Calculated properties

1. ordered H₂Cd₀.₅Zn₀.₅O₂ in P2/m, neutral vacancy on the H sublattice (site 2 of 2), calculated in a cell of 30 atoms: LDA net spin magnetic moment per cell 0.999 μ_B, highest spin moment of any atom 0.403 μ_B
2. ordered In₀.₅Ga₀.₅As in P3m1, (112̄0) facet, 4.2 Å thin film: GGA-PBE average nearest-neighbour interatomic distance 2.483 Å, film thickness (nucleus to nucleus) 2.804 Å, minimum distance between any two atoms 2.435 Å
3. GeSiO4 in C2221: GGA-PBE calculated direct band gap 4.220 eV
4. HfTiGe2Si2 in C2, (100) surface, 8.8 Å film: PW91 (remark: doubtful: it includes the strain energy of another functional's geometry) γ_surf 1.44 J m-2
5. ordered Sn₀.₂₅Si₀.₇₅ in P3m1, (112̄0) facet, 6.0 Å thick hydrogen-passivated film: LDA electron affinity 3.19 eV
6. rhombohedral NbLiO₃ in R3c, (112̄0) facet, 7.7 Å thin film: GGA-PBEsol E_vac − E_VBM 7.20 eV
7. ReCo₃ in Imm2: GGA-PBE magnetic moment 0.66 μB per atom
8. AlNiZr in P6̄2m: GGA-PBE unit-cell parameter a 6.876 Å, cell length c 3.535 Å; vs observed: a = 6.915 Å (X-ray diffraction)
9. ordered Hf₀.₅Zr₀.₅C in P4/mmm, O dopant on a C site (next to 2 Hf and 4 Zr), dopant: O, 25%: revTPSS DOS within ~0.4 eV of EF 0.223 states/eV per atom
10. GeSSe in P3m1, P dopant on a S site (site 1 of 2), dopant: P, 12.5%: r²SCAN DOS within ~0.4 eV of EF 0.231 states/eV per atom
11. InAl₂YN₄ in Cmmm: PW91 average volume per atom 11.7 Å³ per atom
12. LaB₄C₂ in Amm2, Ce dopant on a La site, 1-in-4 replacement: GGA-PBE unit-cell parameter a 3.956 Å, lattice parameter b 5.984 Å, cell length c 5.671 Å, average of the 24 shortest interatomic distances from the doping site 2.982 Å, ΔV_atom/V_atom -0.654 %
13. RuLaSr₂O₆ in R3̄, Sc dopant on a La site, 1-in-4 replacement: r2SCAN+D3(BJ) (remark: not the ground state) highest spin moment of any atom 1.643 μ_B
14. ordered InP₀.₈Sb₀.₂ in R3m, (112̄0) facet, 4.2 Å thin film: GGA-PBEsol calculated direct band gap 1.756 eV
15. CeTh₂O₆ in Immm, (001) facet, 17.5 Å thin film: r²SCAN E_vac − E_VBM 4.62 eV
16. AlIn₂N₃, (100)-oriented film, ~10 Å thick, indexed on the ordered crystal's axes, outermost In replaced by Sb: WC E_vac − E_VBM 4.90 eV